Calculated properties

1. V2O5 in No. 14: r²SCAN+D3(BJ) V/N 14.3 A^3/atom; vs experiment: V2O5 (Pmmn): volume = 12.65 Å³/atom (diffraction)
2. Zr6Co4AgAu in No. 139: GGA-PBEsol V/N 16.7 A^3/atom
3. Ba2GaAl in R3m, Cu substituting for Ga, 1 in 7: r²SCAN+SOC (remark: doubtful: it includes the strain energy of another functional's geometry) substitution energy E_sub 1.26 eV
4. MgPbF6 in No. 148, (11-20)-oriented surface, film 13.3 angstroms in thickness: r²SCAN E_surf 0.73 J m-2